Simulation summary

Ni9Si2Sb (space group P4/mmm), cobalt at the nickel position (site 2 of 4), dopant: Co, 5.56%
functional: HISS
DOS within ~0.4 eV of E_F: 0.310 states/eV per atom

In3GaAl2N6 (space group C2)
functional: optB86b-vdW
calculated widest band gap in the vicinity of the Fermi level: 1.079 eV
calculated energy gap between occupied and unoccupied states: 1.079 eV

MnPd14Ga (space group P4/mmm), neutral hydrogen interstitial, 32-site supercell
functional: HLE17
DOS within ~0.4 eV of E_F: 0.911 states/eV per atom
electron spin polarization in an energy window around E_F: -11.10 %
total spin magnetic moment of the cell: 11.91 μ_B
maximum spin magnetic moment on a single atom: 4.375 μ_B

TiMo2S5Se (space group Cm), sheet, 2 layers
functional: r²SCAN+D3(BJ)
average nearest-neighbor distance ⟨d_NN⟩: 2.407 Å
thickness t measured between outermost atomic centres: 9.379 Å
mean interlayer distance: 6.109 Å

MnAu2Al (space group P63/mmc), neutral antisite aluminum on the manganese sublattice, 32-atom host supercell, chemical potentials taken from the elemental phases
functional: WC
remark: doubtful: it includes the strain energy of another functional's geometry
formation energy: -0.67 eV

RaI3Br (space group P1)
functional: DFT (PBEsol)
average volume per atom: 42.4 Å3/atom

BeP2 (space group C2/c)
functional: WC
calculated bandgap energy: 0.76 eV

Ag2In5Sn (space group Cm), (010) surface, 4.8 Å film
functional: hybrid DFT (HSE06)
remark: doubtful
DOS within ~0.2 eV of E_F: 0.339 states/eV per atom

WMo2O8 (space group P-3m1)
functional: rev-vdW-DF2
formation energy per atom: -2.09 eV atom⁻¹

vanadium monoxide (space group R-3m)
functional: PBEsol+DMFT
maximum long-time d-shell magnetic moment in the paramagnetic phase: 0.535 μ_B
maximum instantaneous local moment of a d shell: 1.789 μ_B
ratio of the quasiparticle effective mass to the band mass: 1.892

BaIn4Ga3 (space group P4/mmm), neutral antisite gallium on the indium sublattice, 32-site supercell
functional: DFT (PBEsol)
DOS within ~0.4 eV of E_F: 0.338 states/eV per atom

VCr2AlB4 (space group Pmmm)
functional: PBEsol+DMFT
maximum long-time d-shell magnetic moment in the paramagnetic phase: 0.230 μ_B
maximum instantaneous local moment of a d shell: 1.885 μ_B

In7AlSb8 (space group P1), Mg substituting for In (site 7 of 7), 1 in 14
functional: SG4
remark: doubtful
ΔE_sub: -0.04 eV

CdAlSbS (space group R3m), (11-20) facet, 6.4 Å slab
functional: N12
calculated bandgap energy: 1.13 eV

Hf2NbS3Te3 (space group P3m1), neutral hafnium-site vacancy (next to 6 S), 36-site supercell
functional: DFT (LDA)
DOS within ~0.4 eV of E_F: 0.600 states/eV per atom

Na6CdGe2 (space group C2/m), Sb substituting for Cd, 1 in 4
functional: hybrid DFT (HSE06)
ΔE_sub: 0.21 eV

RuNi8 (space group I4/mmm), (110) facet, 10.5 Å slab
functional: hybrid DFT (HSE06)
maximum spin magnetic moment on a single atom: 1.694 μ_B

Si3C2Ge (space group Pmn21), (100) surface, 6.2 Å film
functional: hybrid DFT (HSE06)
remark: doubtful: this k-mesh is coarse for a metal
ionization potential (IP): 5.17 eV

Bi2Pd (space group Fm-3m), (110) surface, 7.2 Å film
functional: r²SCAN+SOC
work function: 4.18 eV

PdHg (space group P213), (001) surface, 5.2 Å film
functional: DFT (r2SCAN)
work function: 4.44 eV

YZr2Ga (space group Cmcm), (110) facet, 4.2 Å slab
functional: DFT (PBEsol)
remark: doubtful
DOS within ~0.2 eV of E_F: 1.412 states/eV per atom

Nb3WCN3 (space group P3m1)
functional: r²SCAN+D3(BJ)-ATM
DOS within ~0.2 eV of E_F: 0.167 states/eV per atom

La5Pd2Au (space group I4/mcm), neutral antisite gold on the lanthanum sublattice (14-fold site), 32-site supercell
functional: DFT (r2SCAN)
average nearest-neighbor outward relaxation at the defect site: -0.125 Å
largest displacement of a host atom: 0.323 Å

chalcopyrite magnesium silicon arsenide, tellurium at the magnesium position, on 1 of 10 sublattice sites
functional: ωB97X
calculated widest band gap in the vicinity of the Fermi level: 5.157 eV
calculated energy gap between occupied and unoccupied states: 5.157 eV
experiment: undoped MgSiAs2 (I-42d): band gap 1.83 eV

Ga2S3 (space group Cm)
functional: WC
calculated lowest direct band-gap energy E_dir: 1.321 eV
experiment: Ga2S3 (Cc): band gap 3.4 eV

LaSn (space group Cmcm), (001) surface, 8.8 Å film
functional: hybrid DFT (HSE06)
remark: doubtful: it includes the strain energy of another functional's geometry
surface formation energy: 0.83 J/m^2

AuAsTe (space group P21/c)
functional: DFT (PBEsol)
remark: without LO-TO splitting
ω_max(Γ): 207 1/cm

Cu2SiS3, thin (010)-oriented layer, about 11 Å thick, orientation given in the ordered crystal's axes, with tellurium in place of the outermost sulfur
functional: DFT (PBEsol)
DOS within ~0.2 eV of E_F: 0.165 states/eV per atom

MnP-type WP (space group Pnma), Bi substituting for P, 1 in 16
functional: HSE12s+SOC
DOS within ~0.4 eV of E_F: 0.363 states/eV per atom

Y2Pd5Cu5 (space group Pmmm), nickel at the palladium position (next to 4 Cu, 5 Pd and 3 Y), on 1 of 10 sublattice sites
functional: r²SCAN+rVV10
ΔE_sub: 0.70 eV

A15 triniobium aluminide, magnesium at the niobium position, on 1 of 24 sublattice sites
functional: DFT (PBEsol)
DOS within ~0.4 eV of E_F: 1.059 states/eV per atom

YZrCo2 (space group P4/mmm)
functional: PET-OMat-S (machine-learned potential)
remark: without LO-TO splitting
ω_max(Γ): 216 1/cm